Computed values

compound & space group & system & method & remark & result & measured \\
\hline
MgHfPd2 & Fm-3m & +3% biaxial strain in the (111) plane & DFT-LDA & - & frequency of the lowest Γ-point optical mode (negative values denote imaginary frequencies) 91.41 cm-1 & - \\
alpha-cristobalite GeO2 & P41212, No. 92 & under biaxial strain of +2% in the (110) plane & HSE06 hybrid DFT & - & calculated smallest direct gap 5.462 eV & unstrained GeO2 (rutile, P42/mnm): optical gap = 5.35 eV (direct-allowed transition) \\
La4Se3SAt4 & Cm, No. 8 & - & r2SCAN+D4 & - & calculated bandgap energy 2.49 eV & - \\
Pb3MgGeTe5 & R3m, No. 160 & - & rev-vdW-DF2 & doubtful: the cell isn't fully relaxed & V/N 32.6 Å^3/atom & - \\
Te & P41, No. 76 & - & r2SCAN+D3(BJ) & without LO-TO splitting & highest-frequency Γ mode without LO–TO splitting 166 cm-1 & Te (hexagonal (trigonal) tellurium, P3121): highest zone-centre phonon = 141.1 cm⁻¹ (Raman) \\
CaLu2Au3 & P4/mmm, No. 123 & - & DFT (PBEsol) & - & V/N 21.7 Å^3/atom & - \\
AgHg2AlTe4 & I-42m, No. 121 & - & HSE06 hybrid DFT & - & calculated smallest direct gap 0.913 eV & - \\
LiS & P-1, No. 2 & - & DFT (PBEsol) & - & V/N 17.2 Å^3/atom & - \\
La3AuCu2 & P4/mmm, No. 123 & - & PET-OMAD-S (machine-learned potential) & - & Hill-averaged shear modulus GH 13.27 GPa; Hill-averaged Young's modulus 37.27 GPa; elastic tensor component C11 78.55 GPa; elastic tensor component C12 58.68 GPa; elastic tensor component C13 58.80 GPa; elastic tensor component C33 75.21 GPa & - \\
K2CaCdBi2 & P-4m2, No. 115 & same cell size and shape as K2CaCdSb2 & r2SCAN meta-GGA & - & calculated bandgap energy 0.62 eV & - \\
ZrTiNbN3 & Imm2 & - & MACE-MPA-0 (machine-learned potential) & - & formation energy per atom -1.47 eV/atom & - \\
HfGe3Zr4N2 & Fmmm, No. 69 & - & MACE-MPA-0 (machine-learned potential) & doubtful: it relaxed to a cell whose proportions differ from the given one's by over 8%; without LO-TO splitting & highest-frequency Γ mode without LO–TO splitting 662 cm-1 & - \\